formula & space group & system & theory & result & measured \\
\hline
ZnSc2O4 & Fd-3m & - & RPBE & theoretical min. direct gap 3.082 eV & - \\
W$_3$Nb$_2$C$_2$N$_3$ & P$\bar{6}$m2, no. 187 & - & DFT-r2SCAN & formation energy from the elements -0.56 eV/atom & - \\
LaY$_5$O$_9$ (lanthanum yttrium oxide) & Cm, no. 8 & +1.6% isotropic strain within the (001) plane & DFT-PBE & mean atomic volume 14.8 Å3/atom & - \\
InGaSSe & P-6m2 & +1.5% biaxial strain in the (0001) plane, other dimensions held & r²SCAN+D4 & theoretical min. direct gap 0.916 eV & - \\
L10 PtMn & - & +2% isotropic strain within the (001) plane & DFT-PBEsol & theoretical energy gap 0.00 eV & unstrained PtMn (P4/mmm): band gap 0 eV (metallic, no gap) \\
Sc$_2$YN$_3$ (scandium yttrium nitride) & I4/mmm, no. 139 & - & DFT-PBEsol & K$_0$ 191 GPa & - \\
NaMnVF$_6$ (sodium manganese vanadium fluoride) & P4$_2$nm, no. 102 & (001)-plane biaxial strain: +1%, cell clamped out of plane & DFT-PBEsol & average DOS within approximately ±0.4 eV of the Fermi level 0.460 states/eV per atom; degree of spin polarisation around E$_F$ 100 %; largest local spin magnetic moment μ$_{spin}$ 4.425 Bohr magnetons; E(ε) − E(0) 0.730 meV atom⁻¹; avg. in-plane stress (+ = tension) 1.458 GPa & - \\
BaCaTi$_2$O$_6$ (barium calcium titanium oxide) & P4/mmm, no. 123 & +0.5% isotropic strain within the (001) plane & PET-MAD-S 1.6+D3(BJ) (machine-learned potential) & mean atomic volume 12.0 Å3/atom & - \\
MgS$_2$ (magnesium sulfide) & P6$_3$/mmc, no. 194 & - & DFT-r2SCAN & mean atomic volume 20.4 Å3/atom & - \\
MgFe$_2$O$_4$ (magnesium iron oxide) & I4$_1$/amd, no. 141 & - & DFT-PBE & volumetric mass density 4.321 g/cm³; avg. NN distance r$_{NN}$ 2.005 Å; lattice constant a 5.962 Å; cell length c 8.649 Å; average of the 4 shortest interatomic distances from the Fe site 2.023 Å & MgFe2O4 (Fd-3m): density 4.48 g/cm³ (293 K) \\
TiGeO$_4$ & Cmmm, no. 65 & - & DFT-PBEsol & lowest zone-center optical phonon frequency (negative if imaginary) 111.2 cm⁻¹ & - \\
Ca$_2$ZrTiO$_6$ (calcium zirconium titanium oxide) & P4/mmm, no. 123 & - & DFT-PBEsol & formation energy from the elements -3.20 eV/atom & - \\